rVV10 predicts that monoclinic C2H6N4Se2 in P2_1/c, no. 14 (+0.5% biaxial strain parallel to (001)) (remark: doubtful: the cell may not be fully relaxed) has an average volume per atom of 11 Å3/atom. PET-MAD-S 1.6 (machine-learned potential) predicts that In5GaAlAs7 in R3m has a compression modulus of 68 GPa. HSE06+D3 predicts that triclinic C4H5N3O2 in P1, no. 1 has an a of 4.015 Å, a lattice constant b of 5.691 Å, a lattice parameter c of 6.071 Å, a ρ of 1.576 g cm⁻³, an average nearest-neighbor distance ⟨d_NN⟩ of 1.169 Å and a minimum first-shell distance around C of 1.079 Å. In the lab, it shows a = 3.898, b = 5.723, c = 6.267 Å (single crystal, 104.8 K, single-crystal X-ray diffraction, on the paper's own axes). HSEsol predicts that Lu4FeZn3 in P4/mmm has a DOS within ~0.2 eV of E_F of 0.531 states/eV per atom.